DFT (LDA) run on GaAlS3 [R3c] finished: Θ_D (elastic) = 460.5 K
DFT-PBEsol run on CrRu5Si4 [P4/mmm] (remark: not the ground state) finished: Θ_D (elastic) = 533.9 K
DFT-PBEsol run on Mg2Au3Ag4 [C2/m] finished: Θ_D (elastic) = 239.6 K
DFT-r2SCAN run on Mg5CdSSe5 [P31m] finished: Θ_D (elastic) = 252.4 K
DFT-PBEsol run on TaRuSi [Pnma] finished: Θ_D (elastic) = 423.5 K; vs measured: TaRuSi (orthorhombic TiFeSi type, Ima2): Debye temperature 296 K (ceramic, calorimetric, low-temperature specific heat)
DFT-PBEsol run on VCrMnGe [F-43m] (remark: doubtful) finished: Θ_D (elastic) = 498.3 K
PET-OMat-S (machine-learned potential) run on In4Al2N3AsP2 [R3] finished: Θ_D (elastic) = 286.3 K
DFT-PBEsol run on La8SbAs4S3 [R-3m] finished: Θ_D (elastic) = 287.5 K
DFT-PBEsol run on V2OH4 [C2/m] finished: Θ_D (elastic) = 760.5 K
MACE-MPA-0 (machine-learned potential) run on Co6Fe3Al2In [Immm] finished: Θ_D (elastic) = 486.8 K
PET-OMat-S (machine-learned potential) run on Mg3CdHg4Se8 [C2] (remark: doubtful: it relaxed to a cell whose proportions differ from the given one's by over 8%) finished: Θ_D (elastic) = 124.7 K
DFT-PBEsol run on Y3Au4Ga2 [C2/m] finished: Θ_D (elastic) = 244.1 K
PET-MAD-S 1.6 (machine-learned potential) run on Sr5N2Se2 [C2/m] finished: Θ_D (elastic) = 266.1 K
DFT-r2SCAN run on La2AsTe [Pmmn] finished: Θ_D (elastic) = 247.6 K
DFT-PBEsol run on Ti2WNi [Cmmm] finished: Θ_D (elastic) = 348.5 K
DFT-PBEsol run on NiAu5Cu6 [Cmmm] finished: Θ_D (elastic) = 265.4 K